Simulation summary

At the DFT-PBEsol level, CaBe2As2 in P-3m1, no. 164 (-1% uniaxial strain along [0001]) shows a volume per atom of 17.3 Å3/atom.

At the DFT-PBEsol level, CdSnPAs in R3m, no. 160 shows a density of 5.244 g/cm^3, a mean nearest-neighbour distance of 2.530 angstrom, an a-axis lattice constant of 4.238 angstrom, a lattice parameter c of 20.59 angstrom and a ⟨d⟩ from the As site to its 4 NNs of 2.709 angstrom.

According to DFT-PBEsol, ZnTe in R3m has an enthalpy of formation of -0.40 eV atom⁻¹. When ZnTe (F-43m) is measured, the formation enthalpy is -119 kJ/mol (at 298 K).

According to DFT-PBEsol, HfZrV2O8 in Pm, no. 6 has a volume per atom of 17.3 Å3/atom.

At the DFT-PBEsol level, ordered Mg0.5Zn0.5O in P3m1, no. 156 (at 6 GPa) shows an a-axis lattice constant of 3.232 angstrom, a lattice parameter c of 5.028 angstrom, a density of 4.443 g/cm^3, a mean nearest-neighbour distance of 1.946 angstrom, a shortest O–neighbor distance in the first coordination shell of 1.937 angstrom and a longest O–X distance (X = first-shell neighbor) of 1.962 angstrom.

According to DFT (LDA), AlB5N6 in P-6m2, no. 187 has a calculated energy gap of 3.09 eV.

At the DFT (LDA) level, Mn6PtNi in P4/mmm, no. 123 shows a DOS within ~0.2 eV of EF of 1.361 states/eV per atom, a degree of spin polarisation around EF of 7.45 % and a largest atomic spin magnetic moment of 0.441 Bohr magnetons.

At the PET-OMat-S (machine-learned potential) level, PbSnSSe in Pmm2, no. 25 (-4.5% uniaxial strain along [001]) shows a volume per atom of 27.7 Å3/atom.

According to DFT-PBE, PdNiAg2 in Pmmm, no. 47 (+1.6% biaxial strain in the (010) plane) has a longest Ag–X distance (X = first-shell neighbor) of 2.949 angstrom and a strain component in the direction normal to (010) of -2.481 %.

According to DFT (LDA), NbSi7C8 in P3m1, no. 156 has a volume per atom of 10.7 Å3/atom.

According to MACE-MPA-0 (machine-learned potential), LiTiPt2 in Fm-3m has a volume per atom of 14.6 Å3/atom.

According to rev-vdW-DF2, ordered Sn0.5Ge0.5O in Cmc21, no. 36 (at 4.5 GPa) has a me* of 0.32 m₀.

According to DFT-r2SCAN, ordered W0.5Mo0.5N in Imm2, no. 44 (+1% uniaxial strain along [100]) has an a-axis lattice constant of 2.880 angstrom, a cell length b of 11.42 angstrom, a lattice parameter c of 4.939 angstrom, a density of 12.59 g/cm^3, a mean nearest-neighbour distance of 2.166 angstrom and a shortest Mo–neighbor distance in the first coordination shell of 2.167 angstrom.

According to DFT-r2SCAN, CuAl2-type Ta2Ni has a DOS within ~0.2 eV of EF of 0.939 states/eV per atom.

At the DFT-PBE level, an isolated sheet of lead selenite (+1.5% biaxial strain in its plane) shows an ionisation energy of 5.58 eV.

According to MACE-MPA-0 (machine-learned potential), hexagonal magnesium diboride (remark: without LO-TO splitting) has a top zone-centre optical mode of 584 cm^-1.